Calculated properties

Crystal & Symmetry & System & Theory & Incompressibility [GPa] & observed \\
\hline
Ti₆C₅O & C2/m, #12 & - & SevenNet-0 (machine-learned potential) & 257 & - \\
MgCuNiIn & F4̄3m, #216 & - & DFT (PBEsol) & 108 & - \\
Co₃Pd & Imm2, #44 & - & EAM (force field) & 178 & - \\
B₂AsSb & R3m, #160 & - & PET-OMAD-S (machine-learned potential) & 114 & - \\
InAgTeSe & P2/m, #10 & - & PET-MAD-S 1.6 (machine-learned potential) & 45 & - \\
Ir₇RhNi₂ & P3m1, #156 & - & PET-OMat-S (machine-learned potential) & 294 & - \\
KAlSe₂ & I4/mcm, #140 & - & DFT (PBEsol) & 27 & - \\
calcium hexaboride (CaB₆) & Pm3̄m, #221 & - & r²SCAN+D3(BJ) & 158 & bulk modulus 170 GPa (powder, synchrotron XRD in a diamond anvil cell at room temperature) \\
C₁₆H₁₀HgN₄O₂ & P1̄, #2 & - & rVV10 & 19 & - \\
IrCo₃Pt & R3m, #160 & - & SevenNet-l3i5 (machine-learned potential) & 241 & - \\
TaCu₈ & I4/mmm, #139 & - & EAM (force field) & 113 & - \\
V₂CrRh₅ & Imm2, #44 & - & PET-OMat-S (machine-learned potential) & 209 & - \\
BiSF & P4/nmm, #129 & using the YSF cell parameters & PET-OMAD-S+D3(BJ) (machine-learned potential) & 174 & - \\
zinc aluminate (ZnAl₂O₄) & P4̄2m, #111 & - & MACE-MPA-0 (machine-learned potential) & 111 & ZnAl2O4 (gahnite, Fd-3m): bulk modulus 208.5 GPa (adiabatic, Brillouin scattering) \\
α-tantalum hemicarbide & P3̄m1, #164 & - & r2SCAN meta-GGA & 273 & - \\
Zn₃Hg₂STe₄ & R3m, #160 & - & r2SCAN meta-GGA & 47 & - \\
TaTi₄W₅ & P4/mmm, #123 & - & r2SCAN meta-GGA & 209 & - \\
Ta2Mo5 & I4/mmm & - & DFT (PBEsol) & 261 & - \\
MoFe3 & Pm-3m & - & MACE-MPA-0 (machine-learned potential) & 173 & - \\
Nb₅Mn₄Ru & P4/mmm, #123 & - & SevenNet-0 (machine-learned potential) & 224 & - \\
CaMgPb₂P₄ & Ama2, #40 & - & MACE-MPA-0 (machine-learned potential) & 36 & - \\
NaMg5 & P6/mmm & on the lattice of SrMg5 & HSE06 hybrid DFT & 23 & - \\
MoPt4Ni3 & I4/mmm & - & PET-OMat-S (machine-learned potential) & 226 & - \\
CaLuSi₂ & Amm2, #38 & - & DFT (PBEsol) & 78 & - \\
ScGa₂YN₄ & Pmm2, #25 & - & PET-OMat-S (machine-learned potential) & 134 & - \\
MgHf₂B₆ & P6/mmm, #191 & using the MgTi₂B₆ cell parameters & DFT (PBEsol) & 336 & - \\
WAu₄ & R3̄m, #166 & - & EAM (force field) & 166 & - \\
Zn₂HfSiO₆ & R3, #146 & - & HISS & 239 & - \\
Ti₄C₂PSe & P6̄m2, #187 & - & DFT (PBEsol) & 189 & - \\
Hf3GaC & Pm-3m & - & HSE06 hybrid DFT & 158 & - \\
Sr₂CaIrS₆ & P2₁/c, #14 & - & DFT (PBEsol) & 56 & - \\
Cs₃Rb₂CuSbP & R3m, #160 & - & PET-OMat-S (machine-learned potential) & 14 & - \\